Calculated properties

We ran r2SCAN+D3(BJ) on In$_{2}$SnI$_{6}$ (R3) and found that its volume is 44 Å³/atom. We ran r2SCAN+rVV10 on W4Nb3ReSn4 (Amm2, #38) and found that its volume is 19 Å³/atom. When C10H22Cl4Se2Sn (C2/c) is calculated with MACE-MPA-0+D3(BJ) (machine-learned potential), the volume is 13 Å³/atom. In the lab, C10H22Cl4Se2Sn (C2/c) shows a volume of 11.67 Å³/atom (120 K, diffraction). We ran BEEF-vdW on CaPb$_{2}$Hf$_{3}$O$_{9}$ (Cmmm) and found that its volume is 14 Å³/atom. We ran r2SCAN meta-GGA on RbF5 (I41/amd) and found that its volume is 16 Å³/atom. We ran EAM (force field) on Ti3Cu4 (I4/mmm) and found that its volume is 14 Å³/atom. Experiment gives Ti3Cu4 (I4/mmm) a volume of 13.86 Å³/atom (diffraction). When Ca$_{3}$Re$_{2}$O$_{7}$ (I4/mmm) is calculated with PET-MAD-S 1.6 (machine-learned potential), the volume is 12 Å³/atom. When AlB$_{4}$P$_{4}$Sb (Imm2) is calculated with MACE-MPA-0 (machine-learned potential), the volume is 14 Å³/atom.